Relaxed structures from a DFT study of Ni on Y's site in YOF (R-3m)

They can include metastable forms and reference structures, such as a clean host or a free molecule. Learned potentials proposed many of the starting structures, and made any amorphous part.

A periodic cell (F44NiO44Y43, charge +3, atomic moments summing to 3.7 μB), relaxed in r2SCAN with forces of up to 0.17 eV/Å left:
132
Lattice="-1.8981 -1.0959 12.5995 -11.3886 2.1917 -6.2998 3.7962 -10.9587 -6.2998" pbc="T T T"
O -7.862 -8.608 -10.147
O -7.569 -4.32 -8.619
O -5.815 -7.944 -8.548
Y -3.707 -8.832 -8.008
Y -5.732 -5.48 -8.001
Ni -7.088 -9.065 -7.799
F -3.877 -6.65 -7.071
F -1.877 -9.895 -6.99
F -7.678 -6.462 -7.03
F -9.477 -3.234 -6.981
F -7.529 -8.802 -5.901
F -0.056 -8.742 -5.665
F -1.924 -5.529 -5.655
F -3.73 -8.764 -5.589
F -5.676 -5.505 -5.633
F -9.575 -5.44 -5.623
F -7.593 -2.181 -5.595
F -9.697 1.206 -5.447
Y 1.729 -9.764 -4.829
Y -5.67 -9.883 -4.553
Y -7.569 -6.576 -4.624
Y -3.791 -6.589 -4.583
Y -0.019 -6.554 -4.555
Y -5.683 -3.301 -4.563
Y -1.92 -9.866 -4.522
Y -9.472 -3.316 -4.527
Y -7.569 -0.035 -4.542
O -5.707 -7.698 -4.047
O -1.867 -7.679 -3.994
O -7.582 -4.41 -4.025
O -3.787 -4.403 -4.016
O -9.517 -1.119 -3.971
O -5.686 -1.112 -4.001
O 1.882 -7.774 -3.926
O 2.954 -10.479 -2.656
O -5.699 -9.867 -2.291
O -7.567 -6.587 -2.314
O -3.788 -6.596 -2.321
O 0 -6.53 -2.264
O -9.442 -3.318 -2.257
O -5.678 -3.307 -2.286
O -1.902 -3.279 -2.311
O -7.55 -0.045 -2.298
O -3.779 -0.012 -2.307
O -1.936 -9.882 -2.241
O -11.218 0.224 -2.234
Y -9.442 -7.677 -1.785
Y -5.68 -7.674 -1.764
Y -1.905 -7.658 -1.755
Y -0.022 -4.349 -1.762
Y -1.89 -1.109 -1.781
Y 1.94 -7.469 -1.675
Y -7.56 -4.424 -1.727
Y -3.785 -4.397 -1.74
Y -9.393 -1.155 -1.687
Y -5.648 -1.126 -1.724
F 0.436 -9.021 -1.09
F -7.569 -8.776 -0.674
F -3.809 -8.746 -0.658
F -9.482 -5.546 -0.658
F -5.654 -5.497 -0.673
F -1.931 -5.474 -0.673
F -3.748 -2.179 -0.656
F 0.016 -2.2 -0.668
F -7.534 -2.208 -0.64
F -9.308 0.997 -0.597
F -1.719 -7.759 0.58
F -0.066 -10.9 0.679
F -9.49 -7.792 0.706
F -5.714 -7.665 0.697
F -7.59 -4.455 0.714
F -0.002 -4.383 0.689
F -3.766 -4.349 0.739
F -9.489 -1.144 0.7
F -1.81 -1.042 0.718
F -5.614 -1.07 0.756
Y -3.768 -8.777 1.715
Y -7.474 -8.728 1.674
Y -9.473 -5.48 1.738
Y -5.672 -5.483 1.743
Y 0.017 -2.318 1.684
Y -11.384 -2.188 1.721
Y -3.792 -2.209 1.749
Y 0.033 -8.776 1.761
Y -1.88 -5.489 1.752
Y -7.592 -2.204 1.751
O 1.957 -9.886 2.228
O -5.687 -9.854 2.304
O -1.901 -9.856 2.281
O -7.592 -6.654 2.35
O -3.753 -6.602 2.257
O -0.002 -6.564 2.324
O -9.489 -3.295 2.283
O -5.705 -3.305 2.289
O -11.396 0.04 2.258
O -7.589 -0.01 2.303
O -1.829 -3.264 2.355
O -3.701 0.068 2.401
O -3.783 -8.776 4.004
O 0.04 -8.781 3.977
O -5.699 -5.519 4.007
O -1.907 -5.467 4.026
O -3.843 -2.263 3.984
O -11.402 -2.166 3.972
O -7.614 -2.183 4.038
Y -1.899 -9.856 4.51
Y -11.411 0.019 4.519
Y -3.785 -6.594 4.558
Y 0.01 -6.582 4.573
Y -5.736 -3.348 4.568
Y -1.934 -3.282 4.608
Y -9.496 -3.236 4.564
Y -3.944 -0.149 4.637
Y -7.634 0.004 4.591
F 0.014 -4.326 5.541
F -0.028 -10.94 5.557
F -1.861 -7.679 5.601
F -7.612 -4.427 5.607
F -3.791 -4.386 5.611
F -5.717 -1.145 5.621
F -2.04 -1.088 5.57
F -9.601 -1.041 5.681
F 0.016 -6.604 7.01
F -5.709 -3.312 6.977
F -1.878 -3.29 6.959
F -7.604 -0.014 6.992
Y -3.811 -4.392 8.009
Y -5.704 -1.11 8.039
Y -1.909 -1.1 7.969
O -3.79 -2.193 8.548
O -1.913 -5.482 8.561
O -1.909 -1.095 10.287

A periodic cell (F44NiO44Y43, charge +1, atomic moments summing to 3.7 μB), relaxed in r2SCAN:
132
Lattice="-1.8981 -1.0959 12.5995 -11.3886 2.1917 -6.2998 3.7962 -10.9587 -6.2998" pbc="T T T"
O -7.597 -8.76 -10.546
Ni -7.6 -8.751 -8.64
O -5.99 -7.881 -8.597
O -7.584 -4.366 -8.643
Y -3.793 -8.835 -8.006
Y -5.741 -5.478 -8.004
F -3.923 -6.663 -7.12
F -1.914 -9.888 -7.001
F -9.445 -3.303 -6.994
F -7.588 -6.358 -6.904
F -1.948 -5.523 -5.666
F 0.003 -8.791 -5.65
F -3.715 -8.717 -5.587
F -9.56 -5.454 -5.596
F -5.612 -5.469 -5.599
F -7.609 -2.168 -5.591
F -9.449 1.073 -5.64
F -7.579 -8.771 -5.549
Y 1.875 -9.854 -4.725
Y -5.709 -9.847 -4.606
Y -7.575 -6.611 -4.605
Y -3.777 -6.579 -4.555
Y 0.008 -6.594 -4.556
Y -5.679 -3.306 -4.563
Y -7.576 -0.016 -4.575
Y -1.892 -9.866 -4.547
Y -9.474 -3.295 -4.54
O 1.902 -7.766 -3.968
O -5.662 -7.666 -4.012
O -1.851 -7.679 -3.988
O -7.586 -4.398 -4.023
O -3.768 -4.382 -3.995
O -9.535 -1.077 -3.973
O -5.672 -1.109 -4.021
O -5.687 -9.858 -2.3
O -1.886 -9.893 -2.284
O -7.568 -6.585 -2.296
O -3.758 -6.588 -2.299
O 0.044 -6.584 -2.273
O -9.458 -3.266 -2.275
O -5.685 -3.301 -2.299
O -1.871 -3.288 -2.302
O -7.553 -0.03 -2.34
O -3.775 -0.003 -2.302
O -11.362 0.347 -2.314
O 2.243 -10.07 -2.228
Y -9.471 -7.66 -1.776
Y -5.666 -7.669 -1.759
Y 0.006 -4.399 -1.754
Y -5.659 -1.117 -1.75
Y -1.875 -1.103 -1.789
Y -1.865 -7.686 -1.732
Y 1.96 -7.628 -1.691
Y -7.575 -4.397 -1.748
Y -3.773 -4.388 -1.74
Y -9.443 -1.056 -1.708
F 0.149 -8.859 -0.826
F -7.585 -8.777 -0.696
F -3.774 -8.767 -0.681
F -9.488 -5.468 -0.711
F -5.654 -5.476 -0.676
F -1.884 -5.485 -0.684
F -7.554 -2.172 -0.669
F -3.791 -2.212 -0.707
F 0.019 -2.188 -0.699
F -9.263 0.975 -0.594
F -9.478 -7.634 0.639
F -1.924 -1.12 0.639
F -0.045 -10.905 0.704
F -5.69 -7.677 0.667
F -1.821 -7.697 0.656
F -7.591 -4.438 0.698
F -3.747 -4.366 0.722
F 0.022 -4.39 0.662
F -9.505 -1.175 0.694
F -5.618 -1.077 0.726
Y -7.545 -8.765 1.618
Y 0.02 -2.235 1.635
Y -3.792 -8.776 1.737
Y 0.008 -8.766 1.745
Y -9.471 -5.489 1.721
Y -5.68 -5.49 1.74
Y -11.382 -2.204 1.733
Y -7.589 -2.193 1.727
Y -3.784 -2.201 1.725
Y -1.88 -5.481 1.751
O -1.915 -9.857 2.29
O -5.733 -9.832 2.328
O 1.898 -9.85 2.28
O -7.577 -6.658 2.332
O -3.779 -6.591 2.277
O 0.002 -6.552 2.318
O -9.475 -3.305 2.287
O -5.693 -3.308 2.268
O -1.823 -3.265 2.334
O -11.373 -0.024 2.281
O -7.585 -0.001 2.27
O -3.7 0.047 2.354
O -3.803 -8.783 4.018
O -0.001 -8.76 3.998
O -5.707 -5.493 4.014
O -1.918 -5.471 4.021
O -11.39 -2.204 3.989
O -7.581 -2.193 3.999
O -3.825 -2.221 3.96
Y -1.905 -9.859 4.538
Y -9.483 -3.274 4.549
Y -11.375 -0.001 4.527
Y -7.6 0.003 4.547
Y -3.8 -6.589 4.558
Y 0.007 -6.561 4.562
Y -5.711 -3.311 4.553
Y -1.926 -3.255 4.594
Y -3.808 -0.079 4.608
F 0.004 -4.271 5.491
F 0.018 -10.961 5.591
F -1.886 -7.674 5.62
F -7.632 -4.41 5.597
F -3.784 -4.365 5.6
F -9.479 -1.108 5.587
F -5.674 -1.11 5.61
F -2.096 -1.217 5.692
F 0.02 -6.577 6.983
F -1.862 -3.363 6.998
F -5.704 -3.313 6.96
F -7.618 0.001 6.992
Y -3.786 -4.388 8.02
Y -5.683 -1.101 8.026
Y -1.855 -1.08 7.987
O -3.783 -2.198 8.55
O -1.907 -5.526 8.576
O -1.88 -1.092 10.287

A periodic cell (F44NiO44Y43, charge -3), relaxed in r2SCAN:
132
Lattice="-1.8981 -1.0959 12.5995 -11.3886 2.1917 -6.2998 3.7962 -10.9587 -6.2998" pbc="T T T"
O -7.701 -8.706 -10.828
Ni -6.669 -9.301 -8.684
O -5.704 -7.692 -8.595
O -7.589 -4.388 -8.603
Y -3.878 -8.835 -8.047
Y -5.745 -5.562 -8.024
F -1.912 -9.888 -6.978
F -3.81 -6.574 -6.982
F -9.474 -3.281 -6.968
F -7.608 -6.395 -6.882
F -9.399 1.048 -5.684
F -0.041 -8.753 -5.616
F -9.56 -5.467 -5.577
F -5.642 -5.481 -5.568
F -1.903 -5.476 -5.601
F -7.567 -2.204 -5.619
F -7.564 -8.784 -5.457
F -3.704 -8.66 -5.527
Y -1.916 -9.864 -4.55
Y 1.847 -9.848 -4.552
Y -7.599 -6.608 -4.598
Y -9.499 -3.277 -4.564
Y -5.695 -3.302 -4.575
Y -7.599 0.005 -4.57
Y -5.719 -9.847 -4.537
Y -3.782 -6.574 -4.54
Y 0.01 -6.57 -4.534
O -9.469 -1.123 -4.056
O -5.675 -7.656 -3.966
O -1.866 -7.652 -3.957
O 1.901 -7.616 -4.039
O -7.601 -4.395 -4.025
O -3.777 -4.37 -3.987
O -5.653 -1.121 -4.038
O 1.704 -9.761 -2.372
O -7.5 -0.054 -2.364
O -5.69 -9.862 -2.254
O -1.906 -9.863 -2.276
O -7.605 -6.574 -2.281
O -3.789 -6.571 -2.264
O 0.013 -6.573 -2.252
O -9.495 -3.26 -2.31
O -5.713 -3.309 -2.311
O -1.894 -3.279 -2.275
O -11.39 0.025 -2.311
O -3.791 0.002 -2.291
Y -7.622 -4.371 -1.757
Y -5.686 -1.113 -1.753
Y -9.482 -0.984 -1.762
Y -9.506 -7.66 -1.722
Y -5.704 -7.664 -1.714
Y -1.879 -7.678 -1.709
Y 1.923 -7.731 -1.725
Y -3.802 -4.382 -1.73
Y 0.007 -4.391 -1.707
Y -1.888 -1.081 -1.727
F -7.598 -8.771 -0.697
F -3.792 -8.763 -0.67
F -5.704 -5.47 -0.685
F -1.905 -5.471 -0.674
F -9.512 -5.4 -0.728
F -7.596 -2.188 -0.686
F -3.858 -2.235 -0.728
F 0.003 -2.179 -0.698
F -0.051 -8.752 -0.626
F -8.971 0.795 -0.36
F -9.476 -7.512 0.604
F -2.046 -1.17 0.602
F -0.049 -10.916 0.727
F -5.698 -7.66 0.681
F -1.922 -7.646 0.714
F -7.606 -4.391 0.674
F -3.807 -4.395 0.688
F -0.014 -4.383 0.678
F -5.725 -1.116 0.679
F -9.541 -1.229 0.765
Y -7.651 -8.837 1.748
Y -9.484 -5.484 1.738
Y -7.615 -2.194 1.73
Y -3.817 -2.203 1.727
Y 0.027 -2.109 1.742
Y -3.812 -8.761 1.757
Y -0.02 -8.75 1.755
Y -5.726 -5.505 1.755
Y -1.91 -5.445 1.762
Y -11.386 -2.201 1.753
O -5.649 -9.864 2.257
O -1.921 -9.857 2.311
O 1.87 -9.845 2.301
O -7.602 -6.593 2.306
O -3.811 -6.564 2.305
O -0.028 -6.549 2.307
O -9.488 -3.311 2.324
O -5.725 -3.316 2.278
O -1.903 -3.268 2.29
O -11.392 -0.022 2.323
O -7.599 -0.009 2.309
O -3.857 -0.039 2.263
O -3.807 -8.76 4.026
O -0.024 -8.742 4.024
O -5.709 -5.493 4.022
O -1.92 -5.454 4.022
O -11.386 -2.204 4.025
O -7.58 -2.207 4.009
O -3.826 -2.214 3.975
Y -1.925 -9.852 4.573
Y -3.814 -6.575 4.575
Y -0.007 -6.527 4.566
Y -9.483 -3.316 4.572
Y -5.692 -3.308 4.556
Y -1.869 -3.204 4.561
Y -11.395 0.001 4.575
Y -7.582 -0.011 4.572
Y -3.751 0 4.56
F -0.02 -10.939 5.598
F -1.904 -7.653 5.634
F -7.597 -4.408 5.618
F -3.794 -4.376 5.629
F -0.007 -4.346 5.586
F -9.447 -1.127 5.584
F -5.692 -1.12 5.621
F -2.09 -1.186 5.705
F -0.009 -6.526 6.977
F -5.683 -3.309 6.975
F -1.876 -3.336 7.026
F -7.568 -0.005 6.974
Y -3.784 -4.372 8.044
Y -5.686 -1.093 8.031
Y -1.871 -1.072 7.996
O -1.909 -5.492 8.623
O -3.79 -2.189 8.583
O -1.9 -1.082 10.304

A periodic cell (F44NiO44Y43, charge -2, atomic moments summing to 1 μB), relaxed in r2SCAN:
132
Lattice="-1.8981 -1.0959 12.5995 -11.3886 2.1917 -6.2998 3.7962 -10.9587 -6.2998" pbc="T T T"
O -7.589 -8.768 -10.44
Ni -6.811 -9.217 -8.635
O -5.635 -7.643 -8.595
O -7.578 -4.365 -8.61
Y -3.816 -8.783 -8.038
Y -5.732 -5.526 -8.014
F -1.887 -9.875 -6.971
F -3.778 -6.577 -6.957
F -9.472 -3.289 -6.964
F -7.592 -6.385 -6.893
F -3.769 -8.757 -5.59
F 0.001 -8.768 -5.595
F -9.538 -5.473 -5.564
F -5.637 -5.472 -5.571
F -1.883 -5.475 -5.591
F -7.568 -2.202 -5.611
F -9.441 1.064 -5.642
F -7.592 -8.765 -5.437
Y -5.716 -9.846 -4.578
Y -7.591 -6.611 -4.591
Y -9.485 -3.299 -4.557
Y -5.681 -3.301 -4.559
Y -7.584 -0.003 -4.558
Y -1.888 -9.875 -4.548
Y 1.906 -9.874 -4.497
Y -3.775 -6.577 -4.549
Y 0.021 -6.587 -4.538
O -5.657 -7.658 -3.982
O -1.882 -7.675 -3.985
O 1.921 -7.637 -4.025
O -7.583 -4.392 -4.008
O -3.772 -4.382 -3.982
O -9.458 -1.127 -4.025
O -5.675 -1.109 -4.005
O -5.685 -9.865 -2.284
O -1.896 -9.869 -2.278
O 1.709 -9.764 -2.341
O -7.589 -6.585 -2.284
O -3.776 -6.577 -2.268
O 0.01 -6.583 -2.267
O -9.486 -3.292 -2.288
O -5.687 -3.302 -2.288
O -1.88 -3.291 -2.273
O -11.386 -0.062 -2.302
O -7.548 -0.021 -2.294
O -3.787 -0.006 -2.281
Y -9.491 -7.674 -1.719
Y -5.689 -7.674 -1.728
Y -1.875 -7.686 -1.714
Y 1.928 -7.726 -1.718
Y -7.592 -4.392 -1.74
Y -3.783 -4.388 -1.72
Y 0.018 -4.4 -1.713
Y -9.485 -1.068 -1.746
Y -5.681 -1.109 -1.731
Y -1.881 -1.092 -1.722
F -7.58 -8.772 -0.68
F -3.79 -8.773 -0.673
F -9.488 -5.467 -0.693
F -5.69 -5.483 -0.683
F -1.89 -5.48 -0.666
F -7.587 -2.203 -0.689
F -3.796 -2.209 -0.691
F 0.014 -2.198 -0.685
F -0.043 -8.75 -0.616
F -9.414 1.051 -0.617
F -0.038 -10.93 0.737
F -5.682 -7.667 0.69
F -1.92 -7.657 0.717
F -9.48 -7.644 0.674
F -7.589 -4.388 0.678
F -3.8 -4.399 0.691
F 0.004 -4.394 0.695
F -9.485 -1.118 0.703
F -5.708 -1.115 0.676
F -1.915 -1.122 0.671
Y -7.588 -8.787 1.747
Y -9.482 -5.483 1.735
Y -11.379 -2.202 1.745
Y -7.591 -2.193 1.733
Y -3.8 -2.204 1.735
Y 0.018 -2.187 1.746
Y -3.792 -8.764 1.754
Y -0.015 -8.76 1.761
Y -5.705 -5.494 1.754
Y -1.902 -5.468 1.764
O -5.652 -9.871 2.276
O -1.911 -9.863 2.324
O 1.868 -9.847 2.32
O -7.591 -6.578 2.291
O -3.8 -6.571 2.315
O -0.015 -6.563 2.319
O -9.48 -3.284 2.295
O -5.708 -3.308 2.288
O -1.901 -3.289 2.288
O -11.379 -0.034 2.312
O -7.592 -0.004 2.295
O -3.824 -0.043 2.271
O -3.794 -8.765 4.03
O -0.012 -8.756 4.038
O -5.699 -5.489 4.025
O -1.905 -5.468 4.033
O -11.375 -2.206 4.026
O -7.582 -2.2 4.008
O -3.817 -2.221 3.986
Y -1.9 -9.866 4.593
Y -3.802 -6.57 4.586
Y -0.005 -6.555 4.582
Y -9.477 -3.303 4.572
Y -5.691 -3.3 4.569
Y -1.883 -3.23 4.58
Y -11.377 -0.005 4.572
Y -7.578 -0.008 4.567
Y -3.748 -0.007 4.579
F 0.002 -10.962 5.615
F -1.902 -7.668 5.637
F -7.588 -4.392 5.63
F -3.799 -4.381 5.638
F 0.012 -4.384 5.629
F -9.459 -1.109 5.609
F -5.692 -1.119 5.63
F -2.071 -1.192 5.704
F 0.003 -6.563 6.986
F -5.685 -3.301 7
F -1.879 -3.338 7.027
F -7.568 -0.007 6.987
Y -5.682 -1.098 8.044
Y -1.868 -1.077 8.008
Y -3.777 -4.383 8.053
O -1.887 -5.495 8.62
O -3.785 -2.196 8.6
O -1.884 -1.098 10.316

A periodic cell (F44NiO44Y43, charge +2, atomic moments summing to 1 μB), relaxed in r2SCAN:
132
Lattice="-1.8981 -1.0959 12.5995 -11.3886 2.1917 -6.2998 3.7962 -10.9587 -6.2998" pbc="T T T"
O -7.628 -8.75 -10.479
O -8.257 -8.4 -9.192
O -5.785 -7.847 -8.561
O -7.551 -4.326 -8.62
Ni -7.036 -9.099 -8.06
Y -3.716 -8.797 -8.007
Y -5.738 -5.514 -8
F -1.877 -9.88 -6.969
F -3.839 -6.628 -7.031
F -7.69 -6.484 -7.008
F -9.457 -3.258 -6.978
F -7.568 -8.781 -5.572
F -3.777 -8.796 -5.611
F 0.003 -8.775 -5.631
F -9.592 -5.453 -5.61
F -5.686 -5.513 -5.625
F -1.905 -5.516 -5.624
F -7.591 -2.181 -5.595
F -9.548 1.118 -5.552
Y 1.824 -9.828 -4.765
Y -7.579 -6.617 -4.608
Y -3.786 -6.586 -4.57
Y -5.693 -3.307 -4.559
Y -5.706 -9.856 -4.542
Y -1.903 -9.879 -4.519
Y 0.001 -6.576 -4.541
Y -9.474 -3.314 -4.532
Y -7.582 -0.016 -4.546
O -5.669 -7.671 -4.005
O -1.869 -7.697 -4.004
O -7.593 -4.415 -4.021
O -3.791 -4.403 -4.01
O -9.506 -1.116 -3.972
O -5.698 -1.107 -3.989
O 1.895 -7.795 -3.897
O -5.702 -9.861 -2.282
O -7.569 -6.598 -2.298
O -3.758 -6.591 -2.298
O 0.01 -6.546 -2.258
O -9.458 -3.308 -2.268
O -5.686 -3.31 -2.291
O -1.894 -3.289 -2.304
O -7.577 -0.014 -2.269
O -3.786 -0.013 -2.286
O -11.289 0.148 -2.25
O -1.921 -9.891 -2.241
Y -9.457 -7.672 -1.756
Y -1.89 -1.108 -1.775
Y -5.669 -7.667 -1.746
Y -1.89 -7.675 -1.749
Y 1.966 -7.489 -1.665
Y -7.566 -4.423 -1.734
Y -3.784 -4.397 -1.735
Y -0.012 -4.365 -1.747
Y -9.42 -1.156 -1.698
Y -5.664 -1.126 -1.721
F 0.454 -9.031 -1.113
F -7.583 -8.775 -0.664
F -3.793 -8.756 -0.665
F -9.477 -5.487 -0.684
F -5.661 -5.492 -0.676
F -1.903 -5.488 -0.661
F -7.545 -2.21 -0.651
F -3.793 -2.212 -0.682
F 0 -2.195 -0.67
F -9.489 1.095 -0.674
F -1.716 -7.781 0.581
F -0.073 -10.884 0.689
F -9.496 -7.66 0.669
F -5.687 -7.67 0.693
F -7.586 -4.443 0.713
F -3.766 -4.367 0.731
F 0.015 -4.399 0.684
F -9.47 -1.085 0.678
F -1.917 -1.107 0.673
F -5.62 -1.075 0.751
Y -3.765 -8.783 1.725
Y -7.504 -8.738 1.677
Y -9.466 -5.488 1.735
Y -5.672 -5.491 1.744
Y 0.016 -2.286 1.685
Y -11.381 -2.192 1.737
Y -7.583 -2.198 1.747
Y -3.781 -2.214 1.746
Y 0.019 -8.777 1.8
Y -1.876 -5.484 1.757
O -1.903 -9.866 2.315
O 1.907 -9.864 2.284
O -5.68 -9.847 2.312
O -7.58 -6.643 2.34
O -3.745 -6.605 2.269
O -0.005 -6.568 2.34
O -9.482 -3.281 2.278
O -5.698 -3.312 2.293
O -1.835 -3.278 2.342
O -11.387 -0.014 2.296
O -7.588 -0.005 2.309
O -3.69 0.057 2.417
O -3.781 -8.771 4.016
O 0.013 -8.774 4.023
O -5.7 -5.527 4.012
O -1.9 -5.459 4.037
O -3.831 -2.272 3.991
O -11.391 -2.192 4.006
O -7.591 -2.192 4.024
Y -1.901 -9.864 4.55
Y -3.78 -6.582 4.572
Y 0.001 -6.575 4.592
Y -5.726 -3.356 4.571
Y -1.909 -3.258 4.61
Y -9.474 -3.246 4.566
Y -3.926 -0.162 4.648
Y -11.398 0.001 4.551
Y -7.624 0 4.583
F 0.001 -10.965 5.588
F -1.882 -7.679 5.628
F -7.603 -4.422 5.617
F -3.796 -4.39 5.624
F 0.023 -4.357 5.587
F -5.708 -1.153 5.629
F -9.522 -1.077 5.645
F -2.028 -1.069 5.6
F 0.014 -6.633 7.029
F -5.71 -3.31 6.993
F -1.878 -3.29 6.973
F -7.592 -0.012 6.998
Y -3.801 -4.39 8.02
Y -1.868 -1.083 7.99
Y -5.701 -1.111 8.053
O -1.899 -5.49 8.577
O -3.786 -2.187 8.558
O -1.893 -1.096 10.301

A periodic cell (F44NiO44Y43, charge -1, atomic moments summing to 1.9 μB), relaxed in r2SCAN:
132
Lattice="-1.8981 -1.0959 12.5995 -11.3886 2.1917 -6.2998 3.7962 -10.9587 -6.2998" pbc="T T T"
O -7.581 -8.753 -10.474
O -5.764 -7.742 -8.595
O -7.585 -4.396 -8.603
Ni -7.586 -8.752 -8.491
Y -3.848 -8.782 -8.014
Y -5.726 -5.543 -8.013
F -1.906 -9.879 -6.973
F -3.823 -6.594 -6.99
F -9.464 -3.31 -6.969
F -7.586 -6.433 -6.895
F -0.004 -8.772 -5.608
F -3.749 -8.732 -5.568
F -9.536 -5.474 -5.571
F -5.645 -5.473 -5.573
F -1.905 -5.487 -5.606
F -7.594 -2.186 -5.593
F -9.445 1.076 -5.626
F -7.589 -8.774 -5.508
Y -5.711 -9.852 -4.58
Y 1.898 -9.874 -4.572
Y -7.589 -6.606 -4.579
Y -5.688 -3.3 -4.554
Y -7.584 -0.005 -4.561
Y -1.895 -9.868 -4.543
Y -3.783 -6.578 -4.542
Y 0.012 -6.589 -4.535
Y -9.487 -3.287 -4.542
O -5.672 -7.664 -3.984
O -1.875 -7.672 -3.978
O 1.902 -7.697 -3.992
O -7.592 -4.387 -4.003
O -3.779 -4.38 -3.981
O -9.505 -1.084 -3.989
O -5.682 -1.105 -4.004
O 1.992 -9.954 -2.292
O -5.684 -9.864 -2.275
O -1.88 -9.876 -2.274
O -7.586 -6.578 -2.275
O -3.776 -6.579 -2.269
O 0.027 -6.599 -2.26
O -9.488 -3.265 -2.278
O -5.693 -3.294 -2.282
O -1.881 -3.293 -2.273
O -7.575 -0.009 -2.311
O -3.791 -0.004 -2.28
O -11.392 0.154 -2.285
Y -9.488 -7.668 -1.728
Y -5.685 -7.672 -1.728
Y -1.875 -7.686 -1.714
Y 1.947 -7.74 -1.711
Y -7.597 -4.379 -1.733
Y -3.786 -4.386 -1.721
Y 0.016 -4.408 -1.715
Y -5.693 -1.1 -1.731
Y -1.885 -1.098 -1.735
Y -9.509 -1.023 -1.718
F -7.582 -8.769 -0.676
F -3.783 -8.772 -0.67
F 0.039 -8.799 -0.697
F -9.491 -5.459 -0.69
F -5.683 -5.477 -0.673
F -1.887 -5.485 -0.666
F -7.587 -2.179 -0.675
F -3.801 -2.207 -0.69
F 0.012 -2.194 -0.678
F -9.323 1.006 -0.582
F -0.042 -10.921 0.734
F -5.679 -7.668 0.694
F -1.879 -7.68 0.697
F -9.485 -7.63 0.667
F -7.591 -4.397 0.692
F -3.782 -4.385 0.704
F 0.011 -4.39 0.693
F -9.5 -1.149 0.726
F -5.681 -1.106 0.7
F -1.925 -1.118 0.67
Y -7.575 -8.771 1.728
Y -9.483 -5.492 1.744
Y -7.594 -2.197 1.742
Y -3.795 -2.198 1.74
Y 0.006 -2.183 1.732
Y -3.797 -8.771 1.76
Y -0.003 -8.766 1.76
Y -5.694 -5.489 1.755
Y -1.893 -5.472 1.764
Y -11.382 -2.202 1.756
O -5.689 -9.862 2.302
O -1.915 -9.86 2.32
O 1.885 -9.856 2.314
O -7.583 -6.595 2.308
O -3.787 -6.577 2.305
O -0.008 -6.563 2.318
O -9.481 -3.306 2.309
O -5.697 -3.305 2.293
O -1.875 -3.28 2.307
O -11.381 -0.024 2.315
O -7.586 -0.006 2.297
O -3.787 -0.002 2.303
O -3.81 -8.765 4.033
O -0.01 -8.759 4.028
O -5.701 -5.495 4.027
O -1.902 -5.46 4.032
O -11.379 -2.209 4.027
O -7.582 -2.202 4.017
O -3.808 -2.208 3.985
Y -1.913 -9.862 4.58
Y -3.796 -6.571 4.582
Y -0.001 -6.555 4.578
Y -9.48 -3.308 4.575
Y -5.692 -3.304 4.573
Y -1.874 -3.218 4.584
Y -11.376 -0.005 4.571
Y -7.579 -0.005 4.568
Y -3.734 -0.025 4.583
F 0.001 -10.962 5.617
F -1.899 -7.667 5.634
F -7.605 -4.401 5.627
F -3.794 -4.372 5.631
F 0.005 -4.336 5.591
F -9.465 -1.111 5.611
F -5.678 -1.113 5.627
F -2.071 -1.2 5.729
F 0.005 -6.569 6.995
F -1.875 -3.352 7.032
F -5.696 -3.302 6.995
F -7.586 -0.003 6.996
Y -5.685 -1.098 8.044
Y -1.868 -1.085 8.021
Y -3.782 -4.387 8.05
O -1.895 -5.509 8.619
O -3.79 -2.197 8.594
O -1.887 -1.096 10.324
